crystal; symmetry; case; functional; remark; result; expt.
CoNi2Cu; Pmm2; -; MACE-MPA-0 (machine-learned potential); without LO-TO splitting; highest zone-center phonon frequency 256 cm⁻¹; -
HfZr2CN2; P-3m1; (10-10) surface, 8.4 Å film; PBEsol; -; density of states within about 0.2 eV of the Fermi level 0.345 states/eV per atom; -
Ba5SrO6; C2/m; neutral O vacancy (next to 4 Ba and 2 Sr), 24-atom cell, μ_i = μ_i(pure element); PBE; doubtful: it includes the strain energy of another functional's geometry; formation energy 6.12 eV; -
baddeleyite-type hafnium(IV) oxide (0 0 1); -; 5.2 Å thick film; PBEsol; doubtful: the cells may differ in a second way, such as a distortion that only some of them made, so their differences needn't come from the stated change; "mean distance to the nearest neighbour 1.978 Å; shortest distance between two atoms 1.967 Å"; -
corundum-type dititanium trioxide; -; -; MACE-MPA-0 (machine-learned potential); -; volume 10.6 Å³ per atom; volume = 10.53 Å³/atom (diffraction)
TiRu2Al (1 1 0); P4/mmm; 4.3 Å thick film; PBE; doubtful; density of states within about 0.2 eV of the Fermi level 1.243 states/eV per atom; -
CdCl2; R-3m; sheet, 4 layers; PBE; -; computed smallest direct gap 3.608 eV; bulk CdCl2 (R-3m): band gap = 6.4 eV (single crystal, near-normal-incidence reflectance)
MnP-type rhodium monogermanide (0 0 1); -; 13.0 Å thick film; r²SCAN; -; work function 4.57 eV; -